SrBi4O6Br2 (I4/mmm) by r2SCAN+D3(BJ) => density of states within about 0.4 eV of the Fermi level 0.138 states/eV per atom
TaNb2SiC4 (P3m1), P3m1 order with 30% unlike pairs by r2SCAN => density of states within about 0.4 eV of the Fermi level 0.391 states/eV per atom, energy relative to the P3m1 order with 40% unlike pairs -4.815 meV/atom
TiWNi2Si2 (P2_1/m), under 7.5 GPa pressure by r2SCAN => density of states within about 0.4 eV of the Fermi level 0.574 states/eV per atom
ZrTaSn2S8 (P2/m), biaxially strained by +2.4% in the (100) plane by SCAN+rVV10 => density of states within about 0.4 eV of the Fermi level 0.204 states/eV per atom, energy relative to the unstrained cell 5.765 meV/atom, mean in-plane stress, positive in tension 1.584 GPa
HfZr7Si8 (Cm) by r2SCAN => density of states within about 0.4 eV of the Fermi level 0.278 states/eV per atom
Rh4IrPtAl6 (P4/mmm) by r2SCAN => density of states within about 0.4 eV of the Fermi level 0.287 states/eV per atom
Co6NiTa2Ti2 (P3m1) by vdW-DF-C09 => density of states within about 0.4 eV of the Fermi level 0.935 states/eV per atom
Pd5AuSb3 (P6_3/mcm), under 2.5 GPa pressure by r2SCAN => density of states within about 0.4 eV of the Fermi level 0.372 states/eV per atom
Mn3Se4 (Fd-3m), cell parameters taken from Ni3Se4 by r2SCAN => density of states within about 0.4 eV of the Fermi level 0.641 states/eV per atom, spin polarisation near the Fermi level 4.06 %, elastic constant C11 23.42 GPa, elastic constant C12 63.92 GPa, elastic constant C44 10.80 GPa, largest spin moment on one atom 3.828 μB
Ta8Ru3Cd (P4/mmm) by r2SCAN => density of states within about 0.4 eV of the Fermi level 0.793 states/eV per atom
PdPt3Si4 (P-1), -1.5% uniaxial strain along [100] by HISS+SOC => density of states within about 0.4 eV of the Fermi level 0.195 states/eV per atom
Sn5ZnSe3Te3 (P3m1) by PBEsol => density of states within about 0.4 eV of the Fermi level 0.164 states/eV per atom
Cu4O3 (I4_1/amd) by WC => density of states within about 0.4 eV of the Fermi level 0.467 states/eV per atom, spin polarisation near the Fermi level 2.58 %, largest spin moment on one atom 0.206 μB; vs expt.: ordered moment = 0.46 μB (single crystal, for Cu, single-crystal neutron diffraction)
ordered WRu3Si0.5Ge1.5 (I4mm) by PBEsol => density of states within about 0.4 eV of the Fermi level 0.487 states/eV per atom
Ir8Li3HgGe4 (I4/mmm) by HSE06 (remark: doubtful) => density of states within about 0.4 eV of the Fermi level 0.178 states/eV per atom
LaMnPtGe2 (I-4m2) by LDA => density of states within about 0.4 eV of the Fermi level 0.837 states/eV per atom, largest spin moment on one atom 1.013 μB
TaCu3Al2 (P6_3/mmc) by SOGGA11 => density of states within about 0.4 eV of the Fermi level 0.378 states/eV per atom
ZrSn3S7Te (P3m1), +1.6% uniaxial strain parallel to [1-100] by r2SCAN+rVV10 => density of states within about 0.4 eV of the Fermi level 0.154 states/eV per atom, energy relative to the unstrained cell 1.859 meV/atom, uniaxial stress, positive in tension 1.627 GPa
Pb7SiC4 (P3m1), under 8 GPa pressure by rev-vdW-DF2 => density of states within about 0.4 eV of the Fermi level 0.320 states/eV per atom
Hf3Fe2Ni (P4/mmm) by r2SCAN => density of states within about 0.4 eV of the Fermi level 0.694 states/eV per atom
Pb3Si13 (R3m), +3% uniaxial strain along [0001] by HSE06 => density of states within about 0.4 eV of the Fermi level 0.117 states/eV per atom
SrPd4O8 (R-3m) by BEEF-vdW (remark: doubtful: the average over energy may be far from the value at the Fermi level itself, and can even change the other way) => density of states within about 0.4 eV of the Fermi level 0.824 states/eV per atom
ReSTe (Cm) by r2SCAN => density of states within about 0.4 eV of the Fermi level 0.287 states/eV per atom
Cu12In3Sn (P4/mmm) by r2SCAN+rVV10 => density of states within about 0.4 eV of the Fermi level 0.281 states/eV per atom
Ni4CuAgIn6 (P2/m) by vdW-DF2 => density of states within about 0.4 eV of the Fermi level 0.459 states/eV per atom
Au3RuF7 (Imm2) by LDA => density of states within about 0.4 eV of the Fermi level 0.608 states/eV per atom, spin polarisation near the Fermi level -27.54 %, largest spin moment on one atom 1.630 μB
ZnCuAl4O8 (F-43m) by PBEsol+U => density of states within about 0.4 eV of the Fermi level 0.208 states/eV per atom, spin polarisation near the Fermi level -95.23 %, largest spin moment on one atom 0.546 μB
Hf2MnCdC (P4/mmm) by PBEsol => density of states within about 0.4 eV of the Fermi level 0.563 states/eV per atom, shear modulus (Hill average) 89.44 GPa, Young's modulus (Hill average) 230.0 GPa, elastic constant C11 359.0 GPa, elastic constant C12 47.36 GPa, elastic constant C13 106.3 GPa
La2ZnIrO6 (P2_1/c), under 7.5 GPa pressure by optB88-vdW => density of states within about 0.4 eV of the Fermi level 0.529 states/eV per atom, spin polarisation near the Fermi level -26.40 %, largest spin moment on one atom 0.486 μB; vs expt.: La2ZnIrO6 (monoclinic double perovskite, P21/c) at ambient pressure: ordered moment = 0.87 μB (for Ir, 1.8 K, neutron powder diffraction)
Rb3NiO2 (P4_2/mnm), NM calculation by MS-B86bl => density of states within about 0.4 eV of the Fermi level 0.941 states/eV per atom
URuB4 (Cmmm), +3% uniaxial strain parallel to [001] by MS-B86bl => density of states within about 0.4 eV of the Fermi level 0.941 states/eV per atom, energy relative to the unstrained cell 10.06 meV/atom, uniaxial stress, positive in tension 10.73 GPa
Ti2WCo6Ni3 (R3m) by r2SCAN => density of states within about 0.4 eV of the Fermi level 0.839 states/eV per atom, shear modulus (Hill average) 126.6 GPa, Young's modulus (Hill average) 325.1 GPa, elastic constant C11 430.9 GPa, elastic constant C12 172.4 GPa, elastic constant C13 144.2 GPa